First-principles data

With r2SCAN+rVV10, we obtain for Sb-121 Mossbauer data on CoLa2Sb4 (P-4m2) an average isomer shift relative to InSb of -0.14 mm/s.
With DFT (r2SCAN), we obtain for In2Zn2Y3 (C2/m) an ε2^inter(0.5 eV) of 57, an ε2^inter(0.75 eV) of 54, an ε2^inter(1 eV) of 43, an ε2^inter(1.25 eV) of 25, an ε2^inter(1.5 eV) of 17 and an ε2^inter(2 eV) of 9.7.
With r2SCAN+rVV10, we obtain for ZnAgRh2Ba4 (P-6m2) a product of resistivity and electron mean free path along the least favourable axis of 35.7 ×10⁻¹⁶ Ω m².
Calculations on AlRuLa2 (Cm) with DFT (r2SCAN) yield a ħω_p of 2.17 eV, a root mean square (RMS) electron velocity on the Fermi surface of 2.55 ×10⁵ m/s, a bulk resistivity × electron mean free path of 29.0 ×10⁻¹⁶ Ω m², a smallest principal plasma frequency of 1.80 eV, a largest principal plasma frequency of 2.37 eV and a ρλ product along the best axis of 23.8 ×10⁻¹⁶ Ω m².
Calculations on VMnSi (P-62m) with DFT (r2SCAN) yield a vanadium electric field gradient (Vzz) of 1.59 ×10²¹ V/m², an asymmetry parameter of the electric field gradient at V of 0.76, an unsigned quadrupole coupling constant (QCC) of V of 2.00 MHz, a frequency of the uppermost V NQR line of 0.402 MHz, a manganese electric field gradient (Vzz) of 1.16 ×10²¹ V/m² and an asymmetry parameter of the electric field gradient at Mn of 0.75.
Calculations on UCuBa2O6 (I4/m) with r2SCAN+U yield a U 5f electron count per atom (filled states) of 2.5, a barycentre of the filled part of the U 5f band referenced to the valence band edge Ev of -2.44 eV, an O 2p electron count per atom (filled states) of 4.9 and a barycentre of the filled part of the O 2p band referenced to the valence band edge Ev of -2.57 eV.
Calculations on TaCaN2 (R-3m) with DFT (r2SCAN) yield an E_f of -1.43 eV atom⁻¹. Experimentally, it has a formation enthalpy of -643.7 kJ/mol (powder, high-temperature oxide melt drop solution calorimetry).
Calculations on Y2AgTe (Cmcm) with r2SCAN+rVV10 yield a volume-normalized absorption cross section of a small nanosphere in water (400–700 nm) of 25 μm²/μm³ and a volume-normalized absorption cross section of a small nanosphere in water (700–1350 nm) of 9.3 μm²/μm³.
Calculations on Au2BaGeTe2Se2 (C2) with r2SCAN+rVV10 yield an E_f of -0.66 eV atom⁻¹.
With DFT (r2SCAN), we obtain for InMnNa2Se4 (P2/m) an E_f of -0.99 eV atom⁻¹.
Calculations on PtNiCaO4 (Imma) with r2SCAN+U shifted to the HSE06 gap yield a calculated E_onset − Eg of 0.59 eV, a threshold energy for direct absorption of 10 per micrometer of 4.29 eV, a direct optical absorption coefficient α at λ = 589 nm of 0.00 per μm and a limiting efficiency of a 0.5-micrometre-thick solar cell based on the direct absorption spectrum of 2.2 %.
With hybrid DFT (HSE06), we obtain for SnCr2SrO6 (R3) a calculated electronic band gap of 3.57 eV.
With DFT (r2SCAN), we obtain for Zn4Cu8Ca (I4/mmm) an unscreened free-carrier plasma energy ħω_p of 6.27 eV, a lowest unscreened intraband plasma energy over electric-field directions of 5.80 eV, a lowest plasmon frequency of 11.92 eV, a LSPR quality factor −ε′/ε″ (λ = 633 nm) of 1.5, a solar absorptance of an opaque sample of 22 % and a VLT (10 nm film) of 32 %.
Calculations on Ag2NiCoLa6 (R-3) with DFT (r2SCAN) yield a wavelength of the reflectance dip of 420 nm and a minimum reflectance of the dip of 46 %.
Calculations on SCOC (I4/mmm) with DFT (r2SCAN) yield an E(VB) − E(VB−1) in the spin channel of the valence-band maximum of 0.87 eV.
Calculations on TlYPuCl6 (P-31c) with r2SCAN+U yield a Tl 6s electron count per atom (filled states) of 1.9, a barycentre of the filled part of the Tl 6s band referenced to the valence band edge Ev of -6.62 eV, a Tl 6p electron count per atom (filled states) of 0.5, a barycentre of the filled part of the Tl 6p band referenced to the valence band edge Ev of -5.98 eV, an Y 4d electron count per atom (filled states) of 1.3 and a barycentre of the filled part of the Y 4d band referenced to the valence band edge Ev of -6.07 eV.
Calculations on CoGa2F9 (C2/m) with r2SCAN+U yield a Curie–Weiss θ of -47 K.
Calculations on Ca2P2S6 (P21/c) with r2SCAN shifted to the HSE06 gap yield a threshold energy for direct absorption of 1 per micrometer of 4.35 eV, a calculated E_onset − Eg of 0.13 eV, a threshold energy for direct absorption of 10 per micrometer of 4.50 eV, a direct optical absorption coefficient α at λ = 589 nm of 0.00 per μm and a limiting efficiency of a 0.5-micrometre-thick solar cell based on the direct absorption spectrum of 0.0 %.
With DFT (r2SCAN), we obtain for Al9Nb2Y3 (Immm) a reflectance at 450 nm of 51 %, a reflectance at 550 nm of 52 %, a reflectance at 633 nm of 52 % and a reflectance at 650 nm of 53 %.
With hybrid DFT (HSE06), we obtain for In5AuSe8 (F-43m) a calculated electronic band gap of 0.00 eV.
With r2SCAN+rVV10, we obtain for C7H8O (P21) a C 2p electron count per atom (filled states) of 2.9, a barycentre of the filled part of the C 2p band referenced to the valence band edge Ev of -4.34 eV, a H 1s electron count per atom (filled states) of 0.7, a barycentre of the filled part of the H 1s band referenced to the valence band edge Ev of -5.51 eV, an O 2p electron count per atom (filled states) of 4.8 and a barycentre of the filled part of the O 2p band referenced to the valence band edge Ev of -3.85 eV.
Calculations on AuScTe2 (Amm2) with r2SCAN+rVV10 yield a bulk modulus B0 of 68 GPa.
Calculations on CoZnK2F6 (Fm-3m) with r2SCAN+U yield an AFM ordering temperature (TN) of 2.2 K, a mean-field ordering temperature of 5.6 K and a Curie–Weiss θ of -16 K.
Calculations on SnIrTe (P21/c) with r2SCAN + SOC yield a hole-band spin splitting of 0.00 meV, a coefficient α of the SOC-induced valence-band spin splitting of 0.00 eV Å, a conduction band spin-splitting energy of 0.00 meV and a k-linear conduction-band spin-splitting coefficient of 0.00 eV Å.
Calculations on Ti2LiN3 (Immm) with DFT (r2SCAN) yield an E_f of -1.61 eV atom⁻¹.
With r2SCAN+U+rVV10 shifted to the HSE06 gap, we obtain for CsFeCl4 (Pnma) an a-axis refractive index at 589 nm of 1.79, a b-axis refractive index at 589 nm of 1.77 and a refractive index along the c axis at 589 nm of 1.78.
With DFT (r2SCAN), we obtain for GaIn2Zr (I4/mmm) (remark: metallic, and in good metals electrons carry most of the heat) an electronic thermal conductivity LσT at room temperature (Wiedemann–Franz) of 64 W/m-K, a Pugh's ratio B/G of 1.48, a longitudinal acoustic velocity of 4.75 km s⁻¹, a transverse wave speed cT of 2.83 km s⁻¹, an average sound velocity of 3.13 km s⁻¹, a Debye temperature of 340 K and a minimum lattice thermal conductivity of 0.77 W/m-K.
Calculations on Ni5RuPt4 (P4/mmm) with DFT (r2SCAN) yield a spectral width of the indefinite-permittivity range of 0.00 eV and a ⟨ε2^inter⟩ (800–2500 nm) of 72.
Calculations on AlGa7 (Fm-3m) with DFT (r2SCAN) yield an aluminum electric field gradient (Vzz) of 0.00 ×10²¹ V/m².
Calculations on GdSbTe3 (R3m) with hybrid DFT (HSE06) yield a calculated min. direct gap of 1.10 eV and a calculated Eg^SOC of 0.61 eV.
Calculations on Tm2PmK3O6 (C2/m) with r2SCAN shifted to the HSE06 gap yield an index of refraction at 589 nm for light polarized perpendicular to the ab-plane of 1.78, an a-axis refractive index at 589 nm of 1.86 and a b-axis refractive index at 589 nm of 1.86.
Calculations on Y2Ca3Si3O12 (Ia-3d) with DFT (r2SCAN) yield an E_f of -3.44 eV atom⁻¹.